Calculations on the (101) surface of Ag2CdGeSe4 (I-4) with r2SCAN+rVV10 yield a surface energy of 0.42 J/m2.

Calculations on Fe$_{2}$NiB (0 3 1) (Pnma) with r²SCAN yield a work function of 4.84 eV.

With r²SCAN, we obtain for Al$_{2}$SnTe (I$\bar{4}$2d) a volume of 30.4 Å³/atom.

With r²SCAN, we obtain for ordered Ba$_{3}$Ge$_{0.125}$Si$_{0.875}$O$_{5}$ (1 0 1) (I$\bar{4}$m2) a surface energy of 0.99 J/m2.

With r²SCAN, we obtain for the (120) surface of Cu8Ga7AlO16 (C2/m) an ionization energy of 4.88 eV.

With r²SCAN, we obtain for FeCo$_{5}$ (1 1 1) (Cmmm) a work function of 4.55 eV.

Calculations on Y$_{2}$TiN$_{3}$ (P$\bar{3}$m1) with r²SCAN yield an energy of formation of -1.83 eV/atom.

Calculations on Mn3CoSi4 (R3) with r²SCAN yield a density of 6.07 g/cm³, an energy above competing phases of 47 meV/atom, a cohesive energy of 4.46 eV/atom and a states at Fermi level of 0.37 per eV per atom.

With r2SCAN, without spin-orbit coupling, over all directions, we obtain for CaGeO$_{3}$ wollastonite a mean electron mass of 0.47 m_e.

Calculations on ordered AgGaTe$_{1.5}$Se$_{0.5}$ (C2) with G0W0 from r2SCAN (with r2SCAN's spin-orbit coupling added) yield a calculated least direct gap by G0W0 with spin-orbit coupling of 1.18 eV and a calculated excess of the least direct gap over the band gap by G0W0 with spin-orbit coupling of 0.00 eV.

With the study of doping limits (r2SCAN, against HSE06's band edges), we obtain for scheelite SrWO$_{4}$ (I4$_{1}$/a) a p-type doping limit above the valence-band top of 1.25 eV.

Calculations on the (001) surface of TaBeGa (C2/m) with r²SCAN yield a surface energy of 2.23 J/m2.

With r2SCAN+rVV10, we obtain for the (110) surface of Pb6SiO8 (F-43m) (remark: the crystal distorts in a learned potential) a semilocal electron affinity of 2.70 eV and a semilocal ionisation energy of 5.16 eV.

With r2SCAN+rVV10, we obtain for orthorhombic CaZrO$_{3}$ (1 4 0) (Pnma) a surface energy of 1.64 J/m2.

Calculations on K$_{3}$BiTe$_{3}$ (1 1 0) (P2$_{1}$3) with r²SCAN yield a surface energy of 0.21 J/m2.

With r2SCAN+rVV10, we obtain for Ca$_{2}$HgSe$_{3}$ (C2/c) a volume of 25.1 Å³/atom.

Calculations on BiAuW$_{2}$O$_{8}$ (C2/m) with r2SCAN+rVV10 yield a density of 9.31 g/cm³, an energy above competing phases of 75 meV/atom and a cohesive energy of 5.65 eV/atom.

Calculations on TiPt$_{7}$ (2 1 1) (Fm$\bar{3}$m) with r²SCAN yield a surface energy of 1.97 J/m2.

Calculations on a neutral O vacancy in AgBi5Nb4O18 (Cm) (O-rich) with r²SCAN yield a defect formation energy of 4.37 eV.

With r²SCAN, we obtain for VFe4Co (P4/mmm) an energy of formation of -0.13 eV/atom.

With r²SCAN, we obtain for a dilute solid solution of oxygen in TiTaC$_{2}$ (R$\bar{3}$m) a heat of solution of O on C's site of -4.02 eV, a heat of solution of O on C's site at saturation of 0.47 eV and a change of volume by one atom of O on C's site of 0.4 Å³.

With r²SCAN, we obtain for Cs$_{3}$NaAu$_{3}$ (C2/m) an energy of formation of -0.32 eV/atom.

Calculations on PrAsTe (Pnma) with r²SCAN yield a volume of 28.0 Å³/atom. As measured, it has a volume of 26.90 Å³/atom (153 K, diffraction).

Calculations on MnCo$_{2}$Ga$_{4}$ (R$\bar{3}$m) with r2SCAN, harmonic yield a lowest optical phonon at Γ (negative if imaginary) by r2SCAN of 110 cm⁻¹, a highest phonon at Γ without the LO shift by r2SCAN of 274 cm⁻¹, a lowest phonon among the waves that double the cell (negative if imaginary) by r2SCAN of 64 cm⁻¹, a most imaginary phonon (negative, or 0 if there is none) by r2SCAN of 0 cm⁻¹, a top of the phonon spectrum by r2SCAN of 293 cm⁻¹ and a mean phonon frequency by r2SCAN of 181 cm⁻¹.